DFT results

We ran PET-OMat-S (machine-learned potential) on Zr₃HfO₈ (P-4m2) ((001) in-plane biaxial strain of +1%) and found that its strain-induced change in total energy is 3.813 meV per atom and its average in-plane stress (tensile positive) is 5.231 GPa.

We ran PBE on ZnPbTe₂ (R-3m) and found that its density of states within about 0.2 eV of the Fermi energy is 0.191 states/eV per atom and its average v_F is 5.973 10⁵ m/s.

When AlSc₅N₆ (C2/m) (biaxially strained by +2% in the (001) plane, cell otherwise fixed) is calculated with PBE, the strain-induced change in total energy is 13.17 meV per atom and the average in-plane stress (tensile positive) is 9.391 GPa.

When SiGe (Ama2) (+4.5% [001]/[010] shear strain) is calculated with LDA (remark: without LO-TO splitting), the highest Γ-point phonon frequency is 488 cm-1. In the lab, Si0.5Ge0.5 (diamond-type random alloy, Fd-3m) shows a highest zone-centre phonon of 490 cm⁻¹ (film, 300 K, Raman scattering).

We ran PBEsol on Mn₂NH (R-3m) (using the Mn₂NF cell parameters) and found that its magnetic moment is 1.53 μB/atom.

When Heusler SnFeCo₂ is calculated with LDA, the highest spin magnetic moment among all atomic sites is 2.695 μB.

When BaSrTi2O6 (P4/mmm) is calculated with LDA, the heat of formation is -3.78 eV/atom.

We ran PBE on YNi3Sn2 (P-62m) and found that its lattice constant a is 9.274 Å and its lattice parameter c is 4.248 Å.